Simulation summary

According to DFT (r2SCAN), magnesium orthostannate in Pbam has an elastic shear modulus of 90 GPa and a tensile modulus of 225 GPa. According to hybrid DFT (HSE06), NbRuP in F-43m has a theoretical smallest direct band-gap energy Eg,dir of 2.45 eV, a ρ of 7.72 g cm⁻³ and an energy above the convex hull of competing phases of 262 meV/atom. At the r2SCAN+rVV10 level, the (1-10) surface of Cu2InAlSeS3 in P1 shows a surface energy σ of 0.7 J/m^2. At the r2SCAN+U level, Cs4BiFeO6 in Amm2 shows a theoretical smallest direct band-gap energy Eg,dir of 1.58 eV and a theoretical Eg (with SOC) of 1.60 eV. According to r2SCANh, Be2GeS4 in I-42m has a net magnetization of 0.0 μ_B/atom. At the r2SCAN+rVV10 level, stibioclaudetite (SbAsO3) shows a theoretical smallest direct band-gap energy Eg,dir of 3.88 eV. According to r2SCAN+rVV10, the (102) face of Zr2Co2SnTe in I-42d (non-spin-polarized) has a surface energy σ of 2.0 J/m^2. At the DFT (r2SCAN) level, Au2Be3 in Cmcm shows a bulk elastic modulus of 149 GPa. According to DFT (r2SCAN), Ag2ZnPtO4 in P-31m (temperature: 300, grain: 50) has a c-axis κ_lat at 300 K from first-principles Boltzmann transport (r²SCAN) of 10.28 W/(m·K) and a fraction of bulk lattice thermal conductivity retained at a grain size of 50 nm at 300 K (r2SCAN) of 45 %. According to AMSET without the carriers' screening of phonons (r2SCAN's bands fitted to HSE06's, with spin-orbit coupling), Se8S in C2 has a relative contribution of polar optical phonons to electron scattering in the pure crystal at 600 K of 50 %, an AMSET n-type PF_best/PF_worst at 600 K and the optimal doping for the best axis of 5.2, a maximum n-type power factor along the best axis at 600 K (AMSET) of 10.9 μW/(cm K²), an electron conductivity σn at 600 K (10¹⁹ electrons/cm³, AMSET) of 82 S/cm and an AMSET-calculated mobility at 600 K for an electron concentration of 10¹⁹ cm⁻³ of 51 cm²/Vs. At the hybrid DFT (HSE06) level, CuAu-ordered GaAs0.5P0.5 shows a theoretical band gap of 1.9 eV. In experiments on GaAs0.5P0.5 (alloy, F-43m), the band gap is 2.0 eV (300 K). According to DFT (r2SCAN), BSO4F in R3 has a formation energy per atom of -1.9 eV/atom. At the r2SCAN+rVV10 level, the (111) surface of W3Mo in Pm-3n shows a WF of 4.4 eV. At the DFT (r2SCAN) level, NaCaTi3NbV2Co6Sb8 in Pm shows a V/N of 19 Å³ per atom. At the DFT (r2SCAN) level, K2Ti2O5 in C2/m shows a ρ of 3.01 g cm⁻³, an energy above the convex hull of competing phases of 0 meV/atom and a crystal binding energy relative to isolated atoms of 5.72 eV/atom. According to r2SCAN+rVV10, Hg2CdZnSeS3 in P1 has an elastic shear modulus of 18 GPa and a tensile modulus of 49 GPa. At the r2SCAN+U level, aluminium vanadate in P3_121 shows a formation energy per atom of -2.8 eV/atom. According to DFT (r2SCAN), Cu3SiS4 in I-42m has a r2SCAN resistivity of a square wire of width 8 nm at 300 K, including any spin-orbit correction of 83.3 micro-ohm cm, a Drude relaxation time at 300 K (r2SCAN, with any spin-orbit correction) of 12.1 fs, a phonon-limited resistivity at 77 K from the Ziman formula (r2SCAN, including any spin-orbit correction) of 8.79 micro-ohm cm, an unscreened plasma frequency (r2SCAN, spin-orbit corrected where applicable) of 2.61 eV, a (1/ρ)(dρ/dT) of the phonon-limited resistivity at 300 K in r2SCAN with any SOC correction of 0.387 % per K and an electrical resistivity anisotropy ratio (max/min) of 1.04. At the DFT (r2SCAN) level, Y6Al2BC in Fm-3m (spin-orbit: if heavy) shows a r2SCAN logarithmically averaged phonon energy ħω_log, with the spin-orbit coupling correction if any of 16.0 meV, a clean-limit λL (r2SCAN, SOC-corrected where applicable) of 130 nm, an intrinsic coherence length ξ0 (r²SCAN, SOC-corrected where applicable) of 88 nm, a r2SCAN Fermi-surface spread of the superconducting gap Δk, including any spin-orbit correction of 58 % and a product λ⟨ω²⟩ of EPC constant and mean square phonon frequency in r2SCAN, with any SOC correction of 444 meV². According to strained cells' stresses (r2SCAN), sulvanite-type copper vanadium telluride in P-43m (temperature: 900, bands: hse06, carriers: electrons, doping: 19) has a longitudinal elastic stiffness given to AMSET of 61 GPa. According to r2SCAN+rVV10, the (011) face of SrZn2Sb2 in Pnma has a surface energy σ of 0.7 J/m^2. At the r2SCAN+U+rVV10 level, CuAlF5 in C2/c (remark: without LO-TO splitting) shows a highest Γ-point phonon frequency of 662 cm⁻¹. According to DFT (r2SCAN), CdIn2GeN4 in Pc has a largest principal value of the r2SCAN BTE lattice thermal conductivity tensor at 300 K of 32.81 W/(m·K). According to hybrid DFT (HSE06), TlCdSbS3 in Pmn2_1 has a theoretical band gap of 2.4 eV. According to r2SCAN+rVV10, W3O5(PO4)2 in P2_1/c has a ρ of 5.50 g cm⁻³, an energy above the convex hull of competing phases of 8 meV/atom, a crystal binding energy relative to isolated atoms of 6.19 eV/atom and a DOS at the Fermi level of 0.14 per eV per atom. At the r2SCAN+U level, Cu2MgTiO4 in C2/m (temperature: 300) shows a κL along c at 300 K (r2SCAN+U, phonon BTE) of 6.87 W/(m·K). According to r2SCAN+rVV10 with independent particles and HSE06's gap, where absorption reaches 1 per μm, BaNb2O4 in Pmmn has a threshold energy hν for an absorption coefficient of 1 per micron of 1.57 eV. According to r2SCAN+rVV10, ordered W0.5Mo0.5Te2 in Pmma (temperature: 300) has a c-axis κ_lat at 300 K from first-principles Boltzmann transport (r²SCAN) of 21.93 W/(m·K). At the hybrid DFT (HSE06) level, CuGaSnTe4 in I-4 shows a theoretical band gap of 1.1 eV. At the DFT (r2SCAN) level, BaMgZnS3 in Pmn2_1 shows a static k value of 11. According to Meep, on r2SCAN+rVV10, La2RuN3 in Immm has a polarization extinction ratio (PER) of the wire grid at 248 nm of 32.7 dB and a WGP transmittance at 248 nm of 45 %. At the hybrid DFT (HSE06) level, cinnabar-type mercuric telluride shows a theoretical smallest direct band-gap energy Eg,dir of 1.21 eV. Experiment gives HgTe (F-43m) a band gap of 0.0 eV (300 K).